Computed values

AuTaSe (P2/m)
functional: r2SCAN+rVV10
mean atomic volume: 19.3 Å³/atom

La$_{2}$SnS (R$\bar{3}$m, no. 166)
functional: r2SCAN+rVV10
mean atomic volume: 30.3 Å³/atom

Sc$_{2}$V$_{5}$Fe$_{4}$Ni$_{2}$Sb$_{7}$ (I$\bar{4}$m2, no. 119)
functional: PBEsol
mean atomic volume: 16.9 Å³/atom

SrZnGa$_{2}$S$_{5}$ (P1, no. 1)
functional: r2SCAN
mean atomic volume: 23.4 Å³/atom

ScNbOSe$_{3}$ (C2/m, no. 12)
functional: r2SCAN+rVV10
mean atomic volume: 18.3 Å³/atom

ScPt$_{2}$Zn (Fm$\bar{3}$m, no. 225)
functional: r2SCAN
mean atomic volume: 15.8 Å³/atom

Ni$_{2}$InGaO$_{5}$ (P6$_{3}$/mmc, no. 194)
functional: r2SCAN+U
mean atomic volume: 10.8 Å³/atom

LaYIrO5 (C2/m)
functional: r2SCAN
mean atomic volume: 14.7 Å³/atom

BiNiO$_{2}$F (Cc, no. 9)
functional: r2SCAN+rVV10
mean atomic volume: 12.7 Å³/atom

AuSe (C2/m, no. 12)
functional: r2SCAN
mean atomic volume: 25.1 Å³/atom
measured: volume 23.02 Å³/atom (diffraction)

Ni$_{9}$Ge (P4/mmm, no. 123)
functional: r2SCAN
mean atomic volume: 10.9 Å³/atom

Hf2Mo3O10 (P21/c), no spin
functional: r2SCAN
mean atomic volume: 11.2 Å³/atom

Ir2OS3 (P1)
functional: r2SCAN+rVV10
mean atomic volume: 14.9 Å³/atom

Sc$_{2}$Co$_{3}$Ni$_{5}$ (C2/m, no. 12)
functional: r2SCAN
mean atomic volume: 12.7 Å³/atom

YMg$_{3}$AsP$_{2}$ (Pnma, no. 62)
functional: r2SCAN+rVV10
mean atomic volume: 22.7 Å³/atom

ScSn$_{2}$Bi$_{3}$ (Pm, no. 6), spin polarization neglected
functional: r2SCAN+rVV10
mean atomic volume: 33.0 Å³/atom

ZnAl2Te4 (P2)
functional: r2SCAN+rVV10
mean atomic volume: 30.6 Å³/atom

Cs$_{2}$TlNiBr$_{3}$Cl$_{3}$ (I4/mmm, no. 139)
functional: r2SCAN
mean atomic volume: 31.5 Å³/atom

FeV(BO$_{3}$)$_{2}$ (R$\bar{3}$, no. 148)
functional: HSE06
mean atomic volume: 8.9 Å³/atom

ScIn$_{2}$N$_{3}$ (P6$_{3}$mc, no. 186)
functional: r2SCAN
mean atomic volume: 15.2 Å³/atom

PbFe$_{2}$TeO$_{6}$ (Cmc2$_{1}$, no. 36)
functional: r2SCAN+U
mean atomic volume: 13.3 Å³/atom

PtGeO$_{4}$ (P$\bar{4}$2$_{1}$m, no. 113), spin polarization neglected
functional: r2SCAN
mean atomic volume: 10.1 Å³/atom

V$_{3}$NiSb$_{5}$ (P1, no. 1)
functional: r2SCAN+rVV10
mean atomic volume: 20.8 Å³/atom

La2NbO5 (C2/m), no spin
functional: r2SCAN
mean atomic volume: 15.6 Å³/atom